DFT results

Formula  Symmetry  Case  measured  Functional  Remark  Result
MgAg2Sn  P4/mmm  -  -  HISS  -  bulk modulus 71 GPa
TlGaSSe  P3m1  uniaxially strained by +2.25% along [1-100]  -  B1WC  doubtful: the step to a band edge, which was taken from another method's bands, may not hold here  calculated band gap 0.8 eV
Na2ZnCdAs2  P-4m2  -  -  PET-OMat-S (machine-learned potential)  -  bulk modulus 32 GPa
C14H12CoN2O10  P-1  under an applied pressure of 8 GPa  C14H12CoN2O10 (P-1) at ambient pressure: volume 9.77 Å³/atom (293 K, diffraction)  rVV10  -  volume 7 Å³/atom